Compound & Symmetry & Case & Functional & Result & lab value \\
\hline
TiO$_{2}$-II & Pbcn & - & DD-RSH-CAM & theoretical widest DOS gap near the Fermi level E$_{F}$ 5.038 eV; theoretical energy of the lowest unoccupied state relative to the highest occupied state 5.038 eV & TiO2 (Pbcn): optical gap 3.18 eV (nanostructure, roughly, taken as an indirect gap, at an unstated temperature, by EELS and diffuse reflectance, on a nanocrystalline powder) \\
InAu2Sb & P-6m2 & - & DFT (PBEsol) & average DOS within approximately ±0.4 eV of the Fermi level 0.355 states/eV per atom & - \\
Pd$_{5}$Ni & R32 & - & MACE-MPA-0 (machine-learned potential) & lowest optical-branch frequency at the BZ center (negative for an imaginary mode) 67.23 cm^-1 & - \\
TeSe5 & C2 & (100) surface, 15.8 Å film & DFT (r2SCAN) & theoretical energy gap 0.54 eV & - \\